Calculated properties

Within PET-OMat-S (machine-learned potential), Ga5P4Sb (space group I-4) is found to have a lowest optical phonon frequency at Γ (imaginary shown as negative) of 90.96 1/cm, a lattice thermal conductivity (κxx + κyy + κzz)/3 at 300 K of 29.30 W/(m K), a lattice thermal conductivity perpendicular to the c axis at 300 K of 29.69 W/(m K), a phonon thermal conductivity along the c-axis at 300 K of 28.52 W/(m K) and an average lattice thermal conductivity of the isotopically pure crystal at 300 K of 30.61 W/(m K).

Sr2HFCl2 (space group P-4m2) was studied in DFT (PBEsol), where its K0 equals 49 GPa.

Rb2Cu2SSe (space group Amm2) (at the lattice parameters of Cs2Cu2SSe) was studied in r2SCAN meta-GGA, where its mean distance to the closest neighbouring atom equals 2.654 Å and its average distance from the Rb site to its 9 nearest neighbors equals 3.725 Å.

Cr2InGaO8 (space group Imm2) was studied in SevenNet-l3i5 (machine-learned potential), where its lowest optical phonon frequency at Γ (imaginary shown as negative) equals -143.9 1/cm.

Within r2SCAN meta-GGA, CuBC4N4 (space group P-43m) (biaxially strained by -0.8% in the (001) plane) is found to have a static dielectric constant ε0 of 3.3.

Within HSE06 hybrid DFT, LuFCl2 (space group C2/c) is found to have a calculated band gap of 6.45 eV.

inverse perovskite La3InO was studied in r2SCAN meta-GGA, where its cell parameter a equals 5.086 Å, its calculated density equals 6.912 g/cm^3, its mean distance to the closest neighbouring atom equals 2.754 Å, its shortest center-to-vertex distance in the In coordination polyhedron equals 3.596 Å and its first-shell In bond distance (max.) equals 3.596 Å. In experiments on La3InO (Pm-3m), a = 5.19 Å (powder).

Within BEEF-vdW, YRuAl (space group P-6m2) is found to have a lowest optical phonon frequency at Γ (imaginary shown as negative) of 109.0 1/cm.